{"formula": "KNaSnPbBr6", "sg": "R3", "xc": "B3PW91", "remark": "doubtful: it includes the strain energy of another functional's geometry", "formation energy referenced to the R3 phases of KNaPb2Br6 and KNaSn2Br6 [meV atom⁻¹]": 4.584}
{"formula": "B3N2P", "sg": "Imm2", "case": "(100) plane strained biaxially by +2.4%", "xc": "PBEsol", "atomic volume [A^3/atom]": 8.0}
{"formula": "MgZn2Te3", "sg": "P31m", "xc": "OFR2", "atomic volume [A^3/atom]": 29.4}
{"formula": "Cs2Au2ZnHgTe4", "sg": "C222", "xc": "HSE06", "theoretical E_gap [eV]": 1.73}
{"formula": "KAgTiF6", "sg": "P312", "xc": "LDA", "remark": "doubtful: it includes the strain energy of another functional's geometry", "E_form [eV per atom]": -2.92}
{"formula": "Mg5HgO6", "sg": "P-6m2", "xc": "PBEsol", "lowest optical-branch frequency at the BZ center (negative for an imaginary mode) [1/cm]": -171.6, "strong-absorption onset (α = 10 μm⁻¹) [eV]": 4.024, "589 nm reflectivity [%]": 11.69, "index of refraction n for 589 nm light": 2.002, "k (589 nm)": 0.238, "index of refraction n for 193 nm light": 1.900}
{"formula": "MgO2", "sg": "Pa-3", "case": "(001) plane strained biaxially by -3%", "measured": "MgO2 (Pa-3): optical gap = 4.41 eV (nanostructure, UV-Vis absorption)", "xc": "PBEsol", "theoretical E_gap [eV]": 3.97}
{"formula": "InAl3As3Sb", "sg": "P3m1", "xc": "PBEsol", "orientationally averaged effective hole mass (harmonic average) [mₑ]": 0.179, "G_VRH [GPa]": 31.46, "Young's modulus (Voigt–Reuss–Hill average) [GPa]": 80.72, "single-crystal elastic constant C11 [GPa]": 107.4, "single-crystal elastic constant C12 [GPa]": 42.95}
{"formula": "TiPtSTe3", "sg": "Pm", "xc": "vdW-DF2", "remark": "doubtful: it includes the strain energy of another functional's geometry", "E_form [eV per atom]": -0.47}
{"formula": "InAs", "sg": "P4/nmm", "xc": "r2SCAN+D3(BJ)", "remark": "doubtful", "electronic density of states near the Fermi level (within about 0.2 eV) [states/eV per atom]": 0.253, "average electron speed at the Fermi level [10⁵ m/s]": 3.947}
{"formula": "RhPd", "sg": "R-3m", "xc": "PBEsol", "electronic density of states near the Fermi level (within about 0.2 eV) [states/eV per atom]": 1.719, "average electron speed at the Fermi level [10⁵ m/s]": 3.770, "direction-averaged ω_p [eV]": 7.725, "in-plane Drude plasma frequency [eV]": 7.646, "free-carrier plasma energy in the c direction [eV]": 7.881, "direction-averaged ρλ [10⁻¹⁶ Ω m²]": 3.983}
{"formula": "NaYSeTe", "sg": "I2_12_12_1", "case": "(001) plane strained biaxially by -1.6%", "xc": "TASK", "theoretical E_gap [eV]": 3.59}